First-principles data

SiGe [P-3m1]
functional: PBE
volume: 22 Å^3/atom

Mo₃Nb [Cmmm]
functional: PET-MAD-S 1.6 (machine-learned potential)
volume: 16 Å^3/atom

CdZnLi₂As₂ [P-4m2]
functional: PBEsol
crystallographic density D_x: 5.090 g/cc
nearest-neighbor distance averaged over all atoms: 2.606 Å
mean interatomic distance between zinc and its 4 nearest neighbouring atoms: 2.565 Å
mean interatomic distance between cadmium and its 4 nearest neighbouring atoms: 2.688 Å

SnNi₂Li [Fm-3m]
functional: PET-OMAD-S (machine-learned potential)
C11: 112.5 GPa
C12: 122.3 GPa
C44: 72.15 GPa

InAl3Sb4 [R3m]
functional: rSCAN
hole conductivity effective mass (directional harmonic mean): 0.176 mₑ

In₃NP₂ [Imm2]
functional: PBEsol
lowest zone-centre optic mode frequency (negative when imaginary): 62.55 cm^-1

zinc-blende BeS [F-43m]
functional: PBEsol
calculated min. direct gap: 5.538 eV

fcc Ag
functional: PBE
N(E) within ~0.2 eV of E_F: 0.275 states/eV per atom
⟨v_F⟩: 13.93 10⁵ m/s

GaBPSb [P3m1], -1.5% uniaxial strain along [0001]
functional: MACE-MPA-0 (machine-learned potential)
volume: 20 Å^3/atom

2H-ZnS, under uniaxial strain of +1% in the [0001] direction
functional: PBEsol
K_0: 78 GPa
experiment: unstrained ZnS (P63mc): bulk modulus = 76 GPa (single crystal)

hcp Hf [P6₃/mmc], under +1.5% shear between [0001] and [11-20]
functional: PET-OMAD-S (machine-learned potential)
strain energy: 0.584 meV per atom
shear stress τ: 0.594 GPa

MnV [Pm-3m]
functional: PBE
heat of formation: -0.3 eV per atom

AlScN₂ [P3m1], biaxially strained by +1.6% in the (0001) plane
functional: SevenNet-l3i5 (machine-learned potential)
volume: 13 Å^3/atom

antifluorite Na₂Se, biaxially strained by +1% in the (110) plane
functional: PET-OMat-S (machine-learned potential)
strain energy: 0.817 meV per atom
average in-plane stress (tensile positive): 0.486 GPa

SnSi₇ [P-4m2]
functional: SCAN
calculated electronic band gap: 0.5 eV

ZnBeSeTe [R3m], +3% strain along the [0001] axis, no transverse cell relaxation
functional: PBEsol
strain energy: 7.065 meV per atom
uniaxial stress (+ tensile, − compressive): 3.657 GPa